{"compound": "CsNaGeF6", "space_group": "F-43m", "method": "PBEsol+D3", "isotropic shear modulus μ (Hill approximation) [GPa]": 15.96, "Young's modulus E in the Hill approximation [GPa]": 41.72, "c11 [GPa]": 54.92, "c12 [GPa]": 26.55, "c44 [GPa]": 17.27}
{"compound": "Ga3Pt2", "space_group": "P-3m1", "method": "GGA-PBEsol", "c-axis resistivity–mean free path product [10⁻¹⁶ Ω m²]": 24.86}
{"compound": "In3Sb", "space_group": "Pmm2", "system": "-2.4% biaxial strain in the (100) plane", "method": "GGA-PBEsol", "remark": "doubtful", "electronic DOS in a window of about ±0.2 eV centered on the Fermi energy [states/eV per atom]": 0.513, "mean carrier speed at the Fermi energy [10⁵ m/s]": 7.954, "energy difference ΔE with respect to the unstrained lattice [meV per atom]": 8.892}
{"compound": "CoAg3", "space_group": "Pmm2", "system": "-3% uniaxial strain along [100]", "method": "GGA-PBEsol", "net magnetic moment μ [Bohr magnetons per atom]": 0.42}
{"compound": "ordered Sn0.75Si0.25O2", "space_group": "R-3", "system": "+2% uniaxial strain along [11-20]", "method": "GGA-PBE", "CBM effective mass [m_e]": 0.15}
{"compound": "ordered Ta0.5Nb0.5Co3", "space_group": "P4/mmm", "method": "GGA-PBEsol", "electronic DOS in a window of about ±0.2 eV centered on the Fermi energy [states/eV per atom]": 0.984}
{"compound": "Ti", "space_group": "Fm-3m", "method": "GGA-PBEsol", "electronic DOS in a window of about ±0.2 eV centered on the Fermi energy [states/eV per atom]": 1.647, "mean carrier speed at the Fermi energy [10⁵ m/s]": 3.551}
{"compound": "Ni2Pt3Fe", "space_group": "P2/m", "system": "-1.6% biaxial strain in the (001) plane", "method": "GGA-PBEsol", "unit cell dimension a [Å]": 7.608, "unit-cell parameter b [Å]": 2.635, "length of lattice vector c [Å]": 8.145, "mass density [g/cm^3]": 16.43, "⟨dNN⟩ [Å]": 2.583, "shortest Pt–neighbor distance in the first coordination shell [Å]": 2.567}
{"compound": "ScCu2AlO4", "space_group": "P-3m1", "method": "HSE03", "theoretical smallest valence-to-conduction band gap at the same k-point [eV]": 3.394}
{"compound": "VTi2HfO8", "space_group": "P-4m2", "system": "+1.2% biaxial strain in the (001) plane", "method": "GGA-PBEsol", "cell volume per atom [Å^3/atom]": 11.8}
{"compound": "ordered PbHf0.5Ti0.5O3", "space_group": "P4mm", "system": "-0.8% biaxial strain in the (001) plane", "method": "MACE-MPA-0 (machine-learned potential)", "energy difference ΔE with respect to the unstrained lattice [meV per atom]": 0.703, "half-trace of the in-plane stress tensor (compression negative) [GPa]": -0.912}
{"compound": "CoNi2Cu2", "space_group": "R3m", "method": "r²SCAN", "cell volume per atom [Å^3/atom]": 10.9}
{"compound": "HfZrTi2Se8", "space_group": "Pmm2", "system": "-1% biaxial strain in the (001) plane", "method": "GGA-PBEsol", "energy difference ΔE with respect to the unstrained lattice [meV per atom]": 3.105, "half-trace of the in-plane stress tensor (compression negative) [GPa]": -2.135}
{"compound": "OsSbS", "space_group": "P21/c", "system": "+4.5% uniaxial strain along [100], other dimensions held", "method": "GGA-PBEsol", "hole conductivity effective mass (directional harmonic mean) [m_e]": 0.594, "uniaxial stress (+ tensile, − compressive) [GPa]": 11.67}
{"compound": "Ga2InAs3", "space_group": "Pm", "system": "Pm order with 50% unlike pairs", "method": "DFT-LDA", "cell volume per atom [Å^3/atom]": 24.0}
{"compound": "B2 AlRh", "space_group": "Pm-3m", "method": "GGA-PBEsol", "E_f [eV per atom]": -1.09, "experiment": "formation enthalpy = -212.7 kJ/mol (powder, direct synthesis calorimetry)"}